r2SCAN gives β-Si3N4 (P6_3/m) (+2% uniaxial strain along [0001]) a computed smallest direct gap of 4.881 eV. Experiment gives unstrained Si3N4 (cubic spinel, Fd-3m) a band gap of 4.8 eV (powder, soft X-ray absorption and emission spectroscopy).
evGW0@PBEsol gives rhombohedral Al2B3N5 (R3m) (at 5 GPa) a computed smallest direct gap of 5.345 eV.
evGW0@r²SCAN predicts that monoclinic Ag2CdSnSTe3 (Cm) has a computed smallest direct gap of 0.486 eV.
HSE06 predicts that rhombohedral Mg2AlIn3O8 (R-3m) has a computed smallest direct gap of 3.788 eV.
LDA predicts that Li2MgCdAs2 (P-4m2) has a computed smallest direct gap of 0.623 eV.
HSE06 predicts that tetragonal MgAl2Se4 (I-42m) (+3% biaxial strain in the (001) plane, other dimensions held) has a computed smallest direct gap of 2.892 eV, an E_strained − E_unstrained of 13.92 meV atom⁻¹ and an average in-plane normal stress (+ tensile, − compressive) of 2.740 GPa.
HSE06 gives KLaZr2O6 (P4/mmm) a computed smallest direct gap of 4.832 eV.
optB88-vdW gives orthorhombic LiNbS3 (Amm2) a computed smallest direct gap of 0.952 eV.